Compound; Space group; experiment; Functional; Remark; Result
delafossite CuFeO₂; #166; ordered moment 4.4 μB (delafosite, for Fe), saturation moment per atom 1.25 μB (delafossite, rhombohedral, powder, in a saturating field, 8 K, pulsed-field magnetization); HSE; -; "maximum magnetic moment on an individual atom 4.06 μ_B; saturation magnetization 1.27 T"
MgFeBr₄; #2; -; r²SCAN+U; -; "maximum magnetic moment on an individual atom 3.65 μ_B; saturation magnetization 0.00 T; energy by which FM order is favored over the best competing order -1 meV per magnetic atom"
zinc blende CoO; #216; CoO (Fm-3m): ordered moment 3.864 μB (for Co, 100 K, neutron powder diffraction); r²SCAN; -; "maximum magnetic moment on an individual atom 2.28 μ_B; saturation magnetization 0.00 T; energy by which FM order is favored over the best competing order -140 meV per magnetic atom"
Zr₄FeCo; #97; -; r²SCAN; -; "maximum magnetic moment on an individual atom 1.49 μ_B; saturation magnetization 0.00 T; unsigned degree of spin polarisation at EF 0.00 %"
Ru2CrGe; Fm-3m; ordered moment 1.45 μB (Heusler, for Cr, powder neutron diffraction); r²SCAN; -; "maximum magnetic moment on an individual atom 2.33 μ_B; saturation magnetization 0.00 T; energy by which FM order is favored over the best competing order -62 meV per magnetic atom"
NiMnFeS₄; #74; -; r²SCAN; -; "maximum magnetic moment on an individual atom 3.54 μ_B; saturation magnetization 0.10 T; unsigned degree of spin polarisation at EF 97 %; energy by which FM order is favored over the best competing order -150 meV per magnetic atom"
VSiO₃; #15; -; r²SCAN; -; "maximum magnetic moment on an individual atom 2.21 μ_B; saturation magnetization 0.00 T; energy by which FM order is favored over the best competing order -195 meV per magnetic atom"
NiMn₂V₃(AsO₄)₆; #146; -; r²SCAN+U; -; "maximum magnetic moment on an individual atom 4.32 μ_B; saturation magnetization 0.07 T; energy by which FM order is favored over the best competing order -4 meV per magnetic atom"
Mn₆Ru₂H; #139; -; r²SCAN; -; "maximum magnetic moment on an individual atom 3.36 μ_B; saturation magnetization 0.89 T; unsigned degree of spin polarisation at EF 45 %"
murdochite-type Ni6MnO8; Fm-3m; -; r²SCAN+U; the magnetic order is undecided; "maximum magnetic moment on an individual atom 2.67 μ_B; saturation magnetization 0.24 T; energy by which FM order is favored over the best competing order -93 meV per magnetic atom"
HfVP; #189; -; r²SCAN; -; "maximum magnetic moment on an individual atom 1.21 μ_B; saturation magnetization 0.34 T; unsigned degree of spin polarisation at EF 43 %; energy by which FM order is favored over the best competing order 36 meV per magnetic atom"
GdTaO₄; #13; GdTaO4 (C2/c): saturation moment per atom 1.147 μB (powder, saturating magnetisation at 2 K and 9 T); r²SCAN; -; "maximum magnetic moment on an individual atom 6.87 μ_B; saturation magnetization 0.00 T; energy by which FM order is favored over the best competing order -1 meV per magnetic atom"
Er₂FeGa₈; #123; -; r²SCAN; 4f moments left out; "maximum magnetic moment on an individual atom 2.00 μ_B; saturation magnetization 0.00 T; unsigned degree of spin polarisation at EF 0.00 %; energy by which FM order is favored over the best competing order -169 meV per magnetic atom"
Rb₂VO₃; #64; -; r²SCANh; -; "maximum magnetic moment on an individual atom 0.66 μ_B; saturation magnetization 0.00 T; energy by which FM order is favored over the best competing order -55 meV per magnetic atom"
eta-Fe₂C; -; Fe2C (ε): saturation moment per atom 1.15 μB; r²SCAN+rVV10; -; "maximum magnetic moment on an individual atom 1.93 μ_B; saturation magnetization 1.58 T; unsigned degree of spin polarisation at EF 66 %; energy by which FM order is favored over the best competing order 10 meV per magnetic atom"
MgCrVO₄; #74; -; r²SCAN; -; "maximum magnetic moment on an individual atom 2.40 μ_B; saturation magnetization 0.16 T; energy by which FM order is favored over the best competing order -51 meV per magnetic atom"
MnAs2O6; P-31m; -; r²SCAN; -; "maximum magnetic moment on an individual atom 4.30 μ_B; saturation magnetization 0.00 T; energy by which FM order is favored over the best competing order -8 meV per magnetic atom"
CuInCr₄Te₈; #216; -; r²SCAN; -; "maximum magnetic moment on an individual atom 3.17 μ_B; saturation magnetization 0.37 T; unsigned degree of spin polarisation at EF 58 %; energy by which FM order is favored over the best competing order 5 meV per magnetic atom"
YMnSi; #129; -; r²SCAN; -; "maximum magnetic moment on an individual atom 3.60 μ_B; saturation magnetization 0.00 T; unsigned degree of spin polarisation at EF 0.00 %; energy by which FM order is favored over the best competing order -162 meV per magnetic atom"
CsMnH₃; #166; -; r²SCAN; the magnetic order is undecided; "maximum magnetic moment on an individual atom 3.67 μ_B; saturation magnetization 0.00 T; energy by which FM order is favored over the best competing order 0.0 meV per magnetic atom"
Li₃Ta₄O₁₂; #1; -; r²SCAN; the magnetic order is undecided; "maximum magnetic moment on an individual atom 0.70 μ_B; saturation magnetization 0.05 T; energy by which FM order is favored over the best competing order 0.0 meV per magnetic atom"
BaV4O9; P4/n; -; r²SCANh; -; "maximum magnetic moment on an individual atom 0.70 μ_B; saturation magnetization 0.00 T; energy by which FM order is favored over the best competing order -3 meV per magnetic atom"
SrCu(SO₃)₂; #15; -; r²SCAN+U; -; "maximum magnetic moment on an individual atom 0.72 μ_B; saturation magnetization 0.00 T; energy by which FM order is favored over the best competing order -2 meV per magnetic atom"
CaV₄O₁₀; #2; -; r²SCAN+U; -; "maximum magnetic moment on an individual atom 0.64 μ_B; saturation magnetization 0.00 T; energy by which FM order is favored over the best competing order -6 meV per magnetic atom"